First-principles data

Sr3Ti2O5F4 (I4/mmm) | HSE06 hybrid DFT | theoretical smallest direct gap 3.79 eV | theoretical band gap with SOC 3.09 eV [lab value: band gap 3.51 eV (powder, 295 K, diffuse reflectance)]
EuI2 (P21/c) | HSE06 hybrid DFT | theoretical smallest direct gap 3.52 eV | theoretical band gap with SOC 3.18 eV
NOClF4 (I4cm) | HSE06 hybrid DFT | theoretical smallest direct gap 3.94 eV | theoretical band gap with SOC 3.94 eV
cesium scandium tin sulfide (Cs3Sc3SnS8) (R-3m) | HSE06 hybrid DFT | theoretical smallest direct gap 1.42 eV | theoretical band gap with SOC 1.38 eV | theoretical Eg^dir (with SOC) 1.38 eV
ZnGaON (Pmc2_1) | HSE06 hybrid DFT | theoretical smallest direct gap 2.67 eV | theoretical band gap with SOC 2.66 eV
indium hafnium niobium oxide (InHfNbO6) (P-31c) | HSE06 hybrid DFT | theoretical smallest direct gap 4.41 eV | theoretical band gap with SOC 4.25 eV | theoretical Eg^dir (with SOC) 4.41 eV
Tl3CeBr6 (P21/c) | HSE06 hybrid DFT | theoretical smallest direct gap 4.38 eV
Fr3RbTe2 (P-4m2) | r2SCAN+rVV10 | theoretical smallest direct gap 1.72 eV | theoretical band gap with SOC 1.58 eV | theoretical Eg^dir (with SOC) 1.62 eV
Ag3UI2F6 (C2/m) | HSE06 hybrid DFT | theoretical smallest direct gap 2.89 eV
C14H15ClHg2I2N2OS (P-1) | r2SCAN+rVV10 | theoretical smallest direct gap 2.24 eV | theoretical band gap with SOC 2.16 eV
Ag2AlSbTe4 (I-4) | HSE06 hybrid DFT | theoretical smallest direct gap 1.37 eV | theoretical band gap with SOC 0.93 eV | theoretical Eg^dir (with SOC) 1.10 eV
cesium calcium tantalum sulfide (CsCaTaS4) (P2_1/m) | HSE06 hybrid DFT | theoretical smallest direct gap 3.49 eV | theoretical band gap with SOC 3.42 eV | theoretical Eg^dir (with SOC) 3.49 eV